crystal  space group  case  functional  remark  result  measured
VReBe4  F-43m  -  r²SCAN  -  charge-current spin polarization P_j (majority spin positive) 0.00 %; smallest principal plasma frequency 1.92 eV; max. eigenvalue of the ω_p tensor 1.92 eV; ρλ product 54.7 10⁻¹⁶ Ω m²; minimum ρλ over the transport axes 54.7 10⁻¹⁶ Ω m²; highest ρλ among the transport axes 54.7 10⁻¹⁶ Ω m²  -
CsRb2Ho(PO4)2(0001) surface  P-3m1  -  r²SCAN  4f levels left out  E_vac − E_VBM 5.07 eV  -
Er2Fe3Al(02-21) surface  R-3m  -  r²SCAN  -  E_surf 1.63 J m⁻²  -
cesium tetrafluoroaluminate (CsAlF4)  P-62m  -  HSE  -  calculated smallest direct gap 9.38 eV  -
C15 LuFe2  -  -  r²SCAN  -  net spin moment 1.24 Bohr magnetons per atom  saturation moment per atom = 0.967 μB
Sb4S5  P21  -  r2SCAN+rVV10  -  net spin moment 0.00 Bohr magnetons per atom  -
Hg3WO6  P-1  -  r2SCAN+rVV10  -  bulk modulus B_0 70 GPa  -
BaTa2O3(PO4)2  R-3c  temperature: 300, mass of: Ta, mass: 92.9  Boltzmann equation in r2SCAN, with Ta's mass set to 92.9  -  wave-like tunneling fraction of the lattice thermal conductivity at 300 K from the Boltzmann transport equation in r2SCAN with the mass of one element altered 25.49 %; four-phonon scattering fraction for heat-carrying modes at 300 K from the Boltzmann transport equation with r2SCAN and an altered atomic mass for one element 14.8 %; mean free path above which phonons carry half of the heat at 300 K (Boltzmann transport equation, r²SCAN, altered mass for one element) 5.0 nm; lattice thermal conductivity along the a axis at 300 K from the Boltzmann transport equation in r2SCAN with the atomic mass of one element changed 2.00 W m-1 K-1; phonon thermal conductivity along the b axis at T = 300 K from r²SCAN Boltzmann transport calculations with the mass of one atomic species modified 2.00 W m-1 K-1; κ_ph ∥ c (300 K, phonon BTE, DFT-r2SCAN, modified mass for one element) 1.31 W m-1 K-1  -
C-type aluminum metaphosphate  -  -  HSE  -  calculated band-gap energy 7.99 eV  -
Fe2Co3Ge  P-3m1  compare: mixture  LDA against the same mixture relaxed again  -  energy above the competing phase assemblage in the local-density approximation -6 meV atom⁻¹  -
inverse spinel Zn2SnO4  Imma  -  HSE  -  calculated band-gap energy 2.82 eV  -
PtSbS  P213  gap: HSE06  Meep, on r2SCAN  -  mask ΔBF between two pitches 5.9 nm; dense-line contrast of the mask 95.8 %  -
NdRu3B2  P6/mmm  -  r²SCAN  -  relative width of the superconducting gap distribution on the Fermi surface in r2SCAN, with any spin-orbit coupling correction 100 %; clean-limit λ_L (r2SCAN, SOC-corrected where applicable) 55 nm; coherence length ξ of the defect-free superconductor from r2SCAN, with any correction for spin-orbit interaction 131 nm; λ⟨ω²⟩ (r2SCAN, with any SOC correction) 375 meV²; logarithmically averaged phonon energy ħω_log 14.5 meV  -
Na2Si2S5  Cmcm  wavelength: 355, thickness: 2000, diameter: 80, bias: 5, gap: HSE06, bands: semilocal, hole mobility: 0.8  HSE06, without spin-orbit coupling  with an input set by hand  calculated bandgap of the photodiode absorber 4.50 eV  -
BiPtTe  P213  -  r²SCAN  -  r2SCAN square-wire resistivity ρ (w = 8 nm, T = 300 K) 66.3 micro-ohm cm  -
Cu2GaAlTe4  I-4  -  r2SCAN+rVV10  -  net spin moment 0.00 Bohr magnetons per atom  -
MnCoGa  P4/mmm  double counting: fixed, bands: r2scan, kelvin: 600  r2SCAN+DMFT at 600 K with a fixed double counting  -  relative change in resistivity for a tenfold reduction in the assumed scattering rate 3 %; thermoelectric power factor S²σ of the paramagnetic phase at 600 K from DMFT 0.0 μW/(cm K²); DMFT-calculated κ_el at 600 K 7.33 W m-1 K-1  -
A15 Nb3Pt  Pm-3n  -  r²SCAN  -  charge-current spin polarization P_j (majority spin positive) 0.00 %; smallest principal plasma frequency 2.72 eV; max. eigenvalue of the ω_p tensor 2.72 eV; ρλ product 13.8 10⁻¹⁶ Ω m²; minimum ρλ over the transport axes 13.8 10⁻¹⁶ Ω m²; highest ρλ among the transport axes 13.8 10⁻¹⁶ Ω m²  -
La2Ni4AlSi3  P-4m2  -  r2SCAN, at 300 K with vibrations  -  vibrationally corrected r²SCAN volume at 300 K 16.57 Å³/atom  -
V2F7  Imma  -  r²SCAN  -  maximum local magnetic moment 1.51 Bohr magnetons; spontaneous magnetization 0.18 T; energy of the lowest non-ferromagnetic order relative to the ferromagnetic state -21 meV per magnetic atom  -
ZrGa  I41/amd  -  r²SCAN  -  volume per atom 19.2 Å³/atom  volume = 19.20 Å³/atom (diffraction)
Sc2RuAl3  P63/mmc  -  r2SCAN+rVV10, from the optical spectrum  -  conduction-electron plasma energy 2.38 eV  -
Fe7Co  Im-3m  wavelength: 633, thickness: 10  r2SCAN, for the best-conducting or the mean polarisation  above a zero of ε1 at 2.05 eV that is too damped to count  lowest plasmon energy ħω_p (highest-conductivity or averaged polarization) 7.08 eV  -
ordered Sc0.5Al0.5N  Pmc21  -  HSE  -  lattice thermal conductivity κ_a at 300 K (Boltzmann transport, HSE06 hybrid functional) 61.49 W m-1 K-1; lattice thermal conductivity along the b axis at 300 K from the Boltzmann transport equation with HSE06 40.23 W m-1 K-1; HSE06 κ_ph(300 K) along the crystallographic c axis from the Peierls–Boltzmann equation 58.43 W m-1 K-1; HSE06 BTE mean free path Λ_50 at 50% thermal conductivity accumulation at 300 K 79.5 nm; isotropic average of κ_l at 300 K in the absence of isotopic disorder (HSE06 Boltzmann transport calculation) 53.44 W m-1 K-1; Γ_4ph/Γ_total of heat-carrying modes (300 K, BTE, HSE06) 3.1 %  -
CaLaFeSbO6  P1  -  r2SCAN+U, with HSE06's ε∞  -  ω_max(Γ) with LO–TO splitting 703 cm-1  -
zircon-type gadolinium vanadate  -  temperature: 300  Boltzmann equation in the hybrid HSE06  -  HSE06-BTE average phonon linewidth normalized by frequency at 300 K 1.91 %; ratio of coherences' conductivity κ_C to total lattice thermal conductivity at 300 K (Boltzmann equation, HSE06) 4.96 %  -
BaMgScF7  P21/c  -  Boltzmann equation in the hybrid HSE06  -  ratio of coherences' conductivity κ_C to total lattice thermal conductivity at 300 K (Boltzmann equation, HSE06) 45.00 %; highest-to-lowest directional ratio of lattice thermal conductivity κ_l at 300 K obtained by solving the BTE with HSE06 1.30; lowest principal lattice thermal conductivity (LTC) at 300 K from an HSE06 phonon BTE calculation 1.10 W m-1 K-1; HSE06-BTE average phonon linewidth normalized by frequency at 300 K 4.40 %; HSE06 lattice thermal conductivity κ_lat at 300 K, averaged over x, y and z 1.3 W m-1 K-1  -
BaMg5P4  P-3m1  -  r²SCAN  -  bulk modulus B_0 60 GPa  -
Ce6WO12  R-3  -  r²SCAN  the magnetic order is undecided  maximum local magnetic moment 0.82 Bohr magnetons; spontaneous magnetization 0.24 T; energy of the lowest non-ferromagnetic order relative to the ferromagnetic state 3 meV per magnetic atom  -
scheelite-type lithium yttrium molybdate  I-4  -  r²SCAN  -  calculated E_P at the smallest direct gap 0.04 eV  -
KBrF4  I4/mcm  (100) surface  r2SCAN+rVV10  -  E_vac − E_VBM 7.47 eV  -
BaSrMgAs2  Cmc21  -  r2SCAN+rVV10  -  largest eigenvalue of κ_lat (r2SCAN, phonon BTE, T = 300 K) 3.27 W m-1 K-1  -